Simulation summary

DFT (r2SCAN) predicts that BiSe in Fm-3m has an average volume per atom of 29 Å3/atom. Measurements on it find a volume of 26.87 Å³/atom (diffraction).
PET-OMAD-S (machine-learned potential) predicts that Sr2AuAg in P4/mmm has an average volume per atom of 27 Å3/atom.
DFT (PBEsol) predicts that Sc2Hf2O5Se2 in I4/mmm has a m_e* of 0.55 m₀.
hybrid DFT (HSE06) gives ZrRuPdGa in I-4m2 a c13 of 157.8 GPa, a c33 of 253.6 GPa, a c44 of 85.83 GPa, an isotropic Poisson ratio (VRH) of 0.332, a longitudinal sound velocity v_l (polycrystalline) of 5.378 km s⁻¹ and a polycrystalline transverse sound velocity of 2.695 km s⁻¹.
PET-OMat-S (machine-learned potential) predicts that Pd3Pt2AuIn6 in Immm has a bulk elastic modulus of 107 GPa.
DFT (r2SCAN) gives β-NaFeO2-type zinc germanium nitride (+1% uniaxial strain along [100]) a lowest optical-branch frequency at the BZ center (negative for an imaginary mode) of 130.7 cm^-1, a ⟨ε_∞⟩ of 5.536 and a polarization-averaged long-wavelength refractive index of 2.353. In the lab, ZnGeN2 (Pna21) shows a refractive index of 2.46 (film, at 632.8 nm, along c, ellipsometry).
hybrid DFT (HSE06) gives InN in F-43m a calculated smallest direct gap of 0.540 eV. Experimentally, it has a band gap of 0.61 eV (zincblende, direct).
vdW-DF3-opt1 predicts that Zn4S3Te in I-42m has a m_e* of 0.14 m₀.
PET-OMat-S+D3(BJ) (machine-learned potential) gives InGaTe2 in P3m1 (remark: without LO-TO splitting) a maximum zone-center phonon frequency (no LO-TO splitting) of 240 cm^-1.
DFT (PBEsol) gives Zr2RuSi2 in Immm (remark: without LO-TO splitting) a maximum zone-center phonon frequency (no LO-TO splitting) of 445 cm^-1.
DFT (PBEsol) gives Ta2Ti3VC3 in P3m1 an average volume per atom of 13 Å3/atom.
DFT (PBEsol) predicts that FeMn4 in I4/m (at 8 GPa) has a relative volume variation of -3.461 %.
PET-MAD-S 1.6 (machine-learned potential) predicts that CaMgZn2Ga in I-4m2 (remark: without LO-TO splitting) has a maximum zone-center phonon frequency (no LO-TO splitting) of 249 cm^-1.
SevenNet-l3i5 (machine-learned potential) gives BaCuF4 in P4/mbm an enthalpy of formation of -2.7 eV atom⁻¹.
DFT (PBEsol) gives Sc3ZnIn2 in P4/mmm a calculated energy band gap of 0.0 eV.
PET-MAD-S 1.6 (machine-learned potential) gives Hg3Be3Se4Te2 in P3m1 an average volume per atom of 25 Å3/atom.
DFT (PBEsol) gives YPt5Te in P4/mmm an average volume per atom of 18 Å3/atom.
DFT (PBEsol) predicts that InAl2BN4 in P-42m (+3.6% uniaxial strain along [001]) (remark: without LO-TO splitting) has a maximum zone-center phonon frequency (no LO-TO splitting) of 729 cm^-1.
DFT (PBEsol) gives LiYTeSe in R3m an average volume per atom of 25 Å3/atom.
vdW-DF-cx gives B2 rhodium aluminide (-1% uniaxial strain along [110]) an average volume per atom of 13 Å3/atom.
hybrid DFT (HSE06) gives CuAgB2S4 in I-4 (+2.4% biaxial strain in the (100) plane, other dimensions held) a calculated smallest direct gap of 3.191 eV, a ΔE vs. the undeformed cell of 12.03 meV/atom and a mean biaxial stress (tension positive) of 5.028 GPa.
HISS predicts that Ba4Zn3CdSn4 in Imm2 (remark: doubtful: the cell and its end members may not have kept one structure) has an E_mix (ref. BaZnSn and BaCdSn, both P63/mmc) of 5.290 meV/atom.
hybrid DFT (HSE06) predicts that WInO4 in C2/m has an average volume per atom of 12 Å3/atom.
PET-MAD-S 1.6 (machine-learned potential) predicts that AgHg2InSe2S2 in Cm has an average volume per atom of 27 Å3/atom.
DFT (r2SCAN) gives L12 Fe3Pt in Pm-3m a length of lattice vector a of 3.744 Å, a density ρ of 11.47 g/cm³, an average nearest-neighbor distance ⟨d_NN⟩ of 2.647 Å, a shortest Fe–neighbor distance in the first coordination shell of 2.647 Å and a longest Fe bond length in the first coordination shell of 2.647 Å. In the lab, it shows a = 3.73 Å (L1_2, ordered, below 850 C).
DFT (PBEsol) gives Sn2OFBr in Cmme (+5.4% shear strain between [010] and [001]) (remark: without LO-TO splitting) a maximum zone-center phonon frequency (no LO-TO splitting) of 417 cm^-1.
hybrid DFT (HSE06) predicts that wurtzite silicon carbide (+4.5% shear strain between [11-20] and [1-100]) has a calculated smallest direct gap of 4.880 eV. In the lab, unstrained SiC (cubic, F-43m) shows a smallest direct gap of 6.0 eV (300 K).
DFT (r2SCAN) predicts that LaCu2Ga3 in P6/mmm has an out-of-plane (c-axis) ρλ product of 16.26 10⁻¹⁶ Ω m².
PET-MAD-S 1.6 (machine-learned potential) gives CaPdLiZn in R3m a bulk elastic modulus of 46 GPa.
MACE-MPA-0 (machine-learned potential) gives BaCrF6 in R-3m (-0.5% biaxial strain in the (0001) plane) an average volume per atom of 15 Å3/atom. When unstrained BaCrF6 (R-3m) is measured, the volume is 13.83 Å³/atom (diffraction).
BEEF-vdW gives Zr2P2TeSe in Imm2 a lowest optical-branch frequency at the BZ center (negative for an imaginary mode) of 106.2 cm^-1.
BEEF-vdW predicts that Al2B in P-3m1 (on the lattice of Al2C) has a mean density of states in a window of roughly ±0.2 eV centred on E_F of 0.359 states/eV per atom and an avg. Fermi velocity v_F of 8.854 10⁵ m/s.